Simulation summary

Compound  Space group  Functional  Result  experimental value
CoNi7  P4/mmm  PBE  E$_{form}$ 0.00 eV/atom  -
CmHfTa$_3$C$_5$  R3m  HSE06  E$_{form}$ -0.67 eV/atom  -
Ti$_2$Ni$_4$Al$_3$  R$\bar{3}$m  PBE  E$_{form}$ -0.56 eV/atom  -
LiMgAs  P4/nmm  HSE06  calculated smallest valence-to-conduction band separation at the same k-point 2.10 eV  -
K4(CO3)(O2)  P21  r²SCAN  net magnetization 0.00 μB/atom  -
thallium(I) perrhenate (TlReO$_4$)  I4$_1$/amd  r²SCAN  E$_{form}$ -1.63 eV/atom  -
Ba$_2$Ag$_2$ZnO$_2$Se$_2$  Cmce  r²SCAN+rVV10  G-modulus 34 GPa; elastic modulus (E) 85 GPa  -
Ti2NCl2  P-3m1  rev-vdW-DF2  cell volume per atom 15.1 Å3/atom  -
Ta4Co4Si7  I4/mmm  r²SCAN  net magnetization 0.00 μB/atom  -
hafnium oxysulfide (HfOS)  P6$_3$mc  r²SCAN+rVV10  crystallographic density D$_x$ 8.05 g/cm3; energy relative to competing phases 130 meV/atom; crystal binding energy relative to isolated atoms 6.93 eV/atom  -
MgAl2Se4  P3m1  r²SCAN  crystallographic density D$_x$ 3.98 g/cm3; energy relative to competing phases 51 meV/atom; crystal binding energy relative to isolated atoms 3.83 eV/atom  -
manganese thiochromite (MnCr$_2$S$_4$)  P6$_3$mc  a learned potential, on a structure that the potential relaxed and DFT didn't  equilibrium volume V$_0$ from ML force field relaxation only (no DFT relaxation) 17.99 Å3/atom; MLFF formation energy E$_{form}$ of the MLFF-optimised structure without DFT re-optimisation -0.943 eV/atom; ΔE$_{MLIP}$ vs. competing phases (MLIP-relaxed, not DFT-relaxed) 50 meV/atom  MnCr2S4 (Fd-3m): volume 18.45 Å³/atom (diffraction)
RaLu2O4  Cmcm  r²SCAN  calculated smallest valence-to-conduction band separation at the same k-point 3.35 eV  -
MgCo$_3$O$_6$  C2/m  r²SCAN+U  E$_{form}$ -1.48 eV/atom  -
monoclinic KClO3  P21/m  diffusion Monte Carlo on cohesion (with LDA's fixed nodes)  diffusion Monte Carlo cohesive energy 2.76 eV/atom  -
YHgTl  P$\bar{3}$m1  r²SCAN  G-modulus 32 GPa; elastic modulus (E) 83 GPa  -
Tl2AgSbS4  C2/c  r²SCAN+rVV10  cell volume per atom 27.0 Å3/atom  -
ThNbAsH  P4/nmm  PBEsol  calculated band gap 0.00 eV  -
LiNbN2  I41/amd  HSE06  calculated band gap 0.33 eV  -
Na3LaO3  Pm-3m  HSE06  calculated smallest valence-to-conduction band separation at the same k-point 2.33 eV  -
PbCoF$_6$  R$\bar{3}$  PBEsol  cell volume per atom 13.9 Å3/atom  -
BaAl$_2$As$_2$  P6$_3$/mmc  r²SCAN+rVV10  net magnetization 0.00 μB/atom  -
Na$_2$AgI$_4$  C2/m  r²SCAN  cell volume per atom 34.2 Å3/atom  -
FeCo3H  I4mm  r²SCAN  net magnetization 1.56 μB/atom  -
La2CrO2Br4  P21  r²SCAN+U  maximum local moment m$_{max}$ 3.04 Bohr magnetons; magnetization 0.00 T; E(lowest non-FM order) − E(FM) -0.8 meV per magnetic atom  -
CrTaN$_2$  P6$_3$/mmc  r²SCAN  net magnetization 0.00 μB/atom  -
U$_2$W  P6/mmm  PBE  cell volume per atom 18.7 Å3/atom  -
BaSbO2(OH)3  P-1  r²SCAN+rVV10  calculated smallest valence-to-conduction band separation at the same k-point 4.02 eV  -
Pa  R-3m  optB86b-vdW  cell volume per atom 24.8 Å3/atom  Pa (I4/mmm): volume 24.94 Å³/atom (diffraction)
Ba$_5$PtTlGe  Fmmm  PBE  E$_{form}$ -0.51 eV/atom  -
rhodium monoarsenide (RhAs)  Pnma  r²SCAN+rVV10  cell volume per atom 15.4 Å3/atom  volume 15.09 Å³/atom (diffraction)
Ca$_3$Fe$_2$O$_5$Cl$_2$  Fmm2  r²SCAN  maximum local moment m$_{max}$ 3.60 Bohr magnetons; magnetization 0.00 T; E(lowest non-FM order) − E(FM) -378 meV per magnetic atom  -